Q: What does DFT-PBE give for LaAlO3 (I4/mcm, No. 140)?
A: The volume per atom is 11.2 Å³/atom.
Experimentally, LaAlO3 (Pm-3m) has a volume of 11.11 Å³/atom (diffraction).

Q: What does PET-MAD-S 1.6 (machine-learned potential) give for Ca2AgZn (Amm2, No. 38)?
A: The volume per atom is 26.6 Å³/atom.

Q: What does DFT-PBE give for BaPbV2Se6 (P-6m2, No. 187)?
A: The volume per atom is 24.6 Å³/atom.

Task: estimate the DFT-PBEsol result for In2GaAlAs4 (Pmm2, No. 25).
Answer: volume per atom 25.4 Å³/atom

Q: What does DFT-PBEsol give for β-Ag2Te (P2_1/c, No. 14)?
A: The volume per atom is 21.8 Å³/atom.
Experimentally, it has a volume of 22.61 Å³/atom (diffraction).

Q: What does PBE+D3(BJ) give for CuSnO2 (P4mm, No. 99)?
A: The volume per atom is 15.3 Å³/atom.

Q: What does MACE-MPA-0 (machine-learned potential) give for beta-cristobalite SiO2 (I-42d, No. 122)?
A: The volume per atom is 15.8 Å³/atom.
Experimentally, SiO2 (P3221) has a volume of 12.56 Å³/atom (diffraction).

Task: estimate the EAM (force field) result for FeCoPtNi (R3m).
Answer: volume per atom 12.0 Å³/atom

Q: What does PET-OMat-S (machine-learned potential) give for Fe (Fm-3m, No. 225)?
A: The volume per atom is 10.3 Å³/atom.
As measured, Fe (Im-3m) has a volume of 11.77 Å³/atom (300 K, diffraction).

Q: What does SevenNet-l3i5 (machine-learned potential) give for Cu6ZnBi (P-6m2, No. 187)?
A: The volume per atom is 14.3 Å³/atom.

Task: estimate the DFT-PBEsol result for Hg2InGa3Se8 (C2).
Answer: volume per atom 26.3 Å³/atom

Task: estimate the DFT-PBEsol result for PtFeNi6 (Fm-3m).
Answer: volume per atom 11.2 Å³/atom